crystal & symmetry & system & theory & remark & result & experiment \\
\hline
GeP & P-3m1, trigonal & on the lattice of SiP & HSE06 & - & calculated band gap 0.30 eV & unstrained GeP (C2/m): band gap 0.9 eV \\
Ti3Au2NiGaAl2 & Amm2, orthorhombic & on the lattice of Ti3Rh2NiGaAl2 & BLYP & - & density of states within about 0.2 eV of the Fermi level 0.739 states/eV per atom & - \\
Ti6Nb4CoPd & I4/mmm & - & PBEsol & - & density of states within about 0.4 eV of the Fermi level 1.258 states/eV per atom & - \\
InGaAl4N3P3 & Cm, monoclinic & +3% uniaxial strain along [100] & r2SCAN & - & volume 16.0 Å³/atom & - \\
Cu3SnTe4 & I-42m, tetragonal & - & r2SCAN+SOC & doubtful: it includes the strain energy of another functional's geometry & formation energy -0.18 eV/atom & - \\
NiZn5 & R32, rhombohedral & - & HSE06 & - & lowest optical phonon at the zone centre (negative if imaginary) 93.63 cm⁻¹ & - \\
Zr2RuPd & Fm-3m, cubic & - & r2SCAN-L & - & density of states within about 0.2 eV of the Fermi level 0.834 states/eV per atom; mean Fermi velocity 4.280 10⁵ m/s & - \\
AlCuN & P4/nmm, tetragonal & at 12 GPa & r2SCAN & - & density of states within about 0.2 eV of the Fermi level 0.086 states/eV per atom & - \\
Rh2CoAl3 & P4/mmm & - & r2SCAN & - & formation energy -0.96 eV/atom & - \\
HfPt2Au & I4/mmm, tetragonal & +1% biaxial strain in the (001) plane & PBEsol & without LO-TO splitting & highest zone-center phonon 150 cm-1 & - \\
NbTaCo & Imma, orthorhombic & - & PBEsol & - & calculated band gap 0.00 eV & - \\
NbPd2 & Immm, orthorhombic & at 4 GPa & PBEsol & without LO-TO splitting & highest zone-center phonon 207 cm-1 & - \\
SrAuSi & P6_3/mmc, hexagonal & - & r2SCAN & - & resistivity times mean free path, ρλ (along c) 93.25 10⁻¹⁶ Ω m² & - \\
CaClI & C2/m, monoclinic & - & evGW0@r2SCAN & - & calculated smallest direct gap 6.963 eV & - \\
CsKNaLuF6 & I-4, tetragonal & - & r2SCAN & - & electron effective mass 0.50 m_e & - \\
hexagonal Ga2S3 & - & +2% biaxial strain in the (11-20) plane & r2SCAN & - & volume 22.6 Å³/atom & unstrained Ga2S3 (Cc): volume 21.34 Å³/atom (294 K, diffraction) \\
TiVGe & I4/mmm & +0.5% uniaxial strain along [100] & HSEsol & - & volume 14.4 Å³/atom & - \\
InS & P-6m2, hexagonal & - & r2SCAN+D3(BJ) & - & volume 26.4 Å³/atom & InS (Pnnm): volume 23.29 Å³/atom (diffraction) \\
AgAu2Cu5 & Cmmm, orthorhombic & - & HSE06 & - & calculated band gap 0.00 eV & - \\
Sr2TiZrO6 & C2/m, monoclinic & - & PBEsol & - & elastic Debye temperature 499.5 K & - \\
MnGa4 & Im-3m, cubic & at 8 GPa & rSCAN & - & volume 16.0 Å³/atom & - \\
CdAl2GeN4 & I-42m, tetragonal & - & r2SCAN & without LO-TO splitting & highest zone-center phonon 737 cm-1 & - \\
MgAlIn2 & I-4m2 & +3% biaxial strain in the (001) plane & HSE06 & doubtful & energy relative to the unstrained cell 12.30 meV/atom & - \\
Ga2In5As2Sb5 & R3m & - & r2SCAN & without LO-TO splitting & highest zone-center phonon 241 cm-1 & - \\
PbTiAlSnO6 & Pm & - & LDA & - & density of states within about 0.4 eV of the Fermi level 0.213 states/eV per atom & - \\
TlLaSTe & R3m, rhombohedral & - & PET-MAD-S 1.6 (machine-learned potential) & - & lowest optical phonon at the zone centre (negative if imaginary) 37.61 cm⁻¹; mean lattice thermal conductivity at 300 K 0.668 W/(m K); lattice thermal conductivity across the c axis at 300 K 0.816 W/(m K); lattice thermal conductivity along the c axis at 300 K 0.371 W/(m K); mean lattice thermal conductivity at 300 K with a single isotope of each element 0.671 W/(m K) & - \\
BaSrCa2As2O & I4mm & - & MACE-MPA-0 (machine-learned potential) & - & bulk modulus 44 GPa & - \\
MgGeO3 & C2/m, monoclinic & - & r2SCAN & - & formation energy -2.39 eV/atom & MgGeO3 (phase not stated): formation enthalpy -1208.3 kJ/mol (298 K) \\
Sn2Si2Ge & R3m, rhombohedral & -2.4% uniaxial strain along [0001], other dimensions held & PBEsol & - & density of states within about 0.2 eV of the Fermi level 0.059 states/eV per atom; energy relative to the unstrained cell 6.301 meV/atom; uniaxial stress, positive in tension -3.263 GPa & - \\
Sr3Sc2O6 & I4/mmm, tetragonal & +1.2% biaxial strain in the (001) plane & r2SCAN+rVV10 & - & calculated smallest direct gap 3.042 eV & - \\
CsYBiH & P3m1 & on the lattice of CsInBiH & PET-MAD-S 1.6 (machine-learned potential) & - & lowest optical phonon at the zone centre (negative if imaginary) 55.49 cm⁻¹ & - \\
C2GeSi9 & P3m1, trigonal & - & HSE06 & - & lowest optical phonon at the zone centre (negative if imaginary) 70.56 cm⁻¹ & - \\